DFT results

When HfTiO4 (No. 115) is calculated with PBE+U, the volume is 10.8 A^3/atom. We ran rev-vdW-DF2 on HfV3Si4 (Pm) and found that its volume is 14.1 A^3/atom. When altaite (PbTe) is calculated with PBE, the volume is 35.2 A^3/atom. As measured, it has a volume of 33.61 Å³/atom (298 K, diffraction). When NaIO2F2 (No. 63) is calculated with PBEsol, the volume is 15.7 A^3/atom. Experimentally, it has a volume of 15.43 Å³/atom (293 K, diffraction). When rutile MgF2 (No. 136) is calculated with PBEsol, the volume is 10.9 A^3/atom. Experimentally, it has a volume of 10.73 Å³/atom (diffraction). When SrZn2As2 (No. 164) is calculated with MACE-MPA-0 (machine-learned potential), the volume is 23.0 A^3/atom. When Nb4AlTe8 (F-43m) (+3% biaxial strain in the (111) plane) is calculated with optB88-vdW, the volume is 28.8 A^3/atom. When AlGaN2 (No. 166) is calculated with MACE-MPA-0 (machine-learned potential), the volume is 9.1 A^3/atom. When GaInO3 (No. 161) (-1.5% biaxial strain parallel to (0001)) is calculated with WC, the volume is 11.0 A^3/atom. In the lab, unstrained GaInO3 (P63/mmc) shows a volume of 11.42 Å³/atom (diffraction). When AgCuHgI4 (No. 16) (+0.8% biaxial strain parallel to (100)) is calculated with SevenNet-l3i5 (machine-learned potential), the volume is 38.1 A^3/atom. When Ga2AlBAs4 (No. 6) (uniaxial [100] strain of +1.5%) is calculated with PBE, the volume is 21.2 A^3/atom. We ran MACE-MPA-0 (machine-learned potential) on ZrReSi (No. 189) and found that its volume is 16.2 A^3/atom. We ran WC on YNiC2 (No. 38) and found that its volume is 11.9 A^3/atom. We ran PET-OMat-S (machine-learned potential) on Na2Bi2S3Te (No. 8) (uniaxial [100] strain of +0.8%) and found that its volume is 26.9 A^3/atom. We ran PBEsol on WTiO4 (No. 31) (at 8 GPa) and found that its volume is 10.4 A^3/atom. We ran PBEsol on Zn3S2Se (No. 8) and found that its volume is 20.3 A^3/atom. We ran PBE on Cd3Ta (No. 139) (at 8 GPa) and found that its volume is 18.8 A^3/atom. When thiospinel Co3S4 is calculated with PBEsol, the volume is 13.7 A^3/atom. As measured, it has a volume of 14.84 Å³/atom (diffraction). When 2H-NbTe2 is calculated with vdW-DF-C09, the volume is 26.6 A^3/atom. In experiments on NbTe2 (C2/m), the volume is 26.20 Å³/atom (diffraction). When SrAl2PbO6 (No. 123) (at 12 GPa) is calculated with PET-OMAD-S (machine-learned potential), the volume is 10.0 A^3/atom. When MgAg2Au (Fm-3m) is calculated with r²SCAN, the volume is 17.5 A^3/atom. We ran CHGNet 0.3.0 (machine-learned potential) on La3Ti2N3O4 (No. 119) (-1.5% biaxial strain parallel to (001)) and found that its volume is 13.3 A^3/atom. We ran PET-OMat-S (machine-learned potential) on Sb8Se3Te (No. 156) (-3.6% biaxial strain parallel to (0001)) (remark: doubtful: it relaxed to a cell whose proportions differ from the given one's by over 8%) and found that its volume is 28.9 A^3/atom. When InAlSe3 (No. 161) is calculated with PBE, the volume is 23.6 A^3/atom. We ran PBEsol on CuCoNi2Al4 (No. 47) (uniaxial [010] strain of +1%) and found that its volume is 11.9 A^3/atom. We ran BLYP+SOC on CdIn2 (No. 225) and found that its volume is 32.4 A^3/atom. When TiIr2NiSi4 (No. 6) is calculated with PBE, the volume is 14.2 A^3/atom. We ran rev-vdW-DF2 on Ge2Bi2Te5 (R3m) and found that its volume is 31.8 A^3/atom. We ran PBEsol on In3Ga2AlP6 (No. 156) and found that its volume is 22.7 A^3/atom. We ran PBE on ScAlN2 (No. 123) (-2% biaxial strain parallel to (001)) and found that its volume is 9.9 A^3/atom. We ran PBEsol on CeZrNi4 (F-43m) (-2% biaxial strain in the (001) plane) and found that its volume is 13.9 A^3/atom. We ran PBE on Sn3Ge3N8 (No. 146) (+0.8% biaxial strain parallel to (0001)) and found that its volume is 13.7 A^3/atom.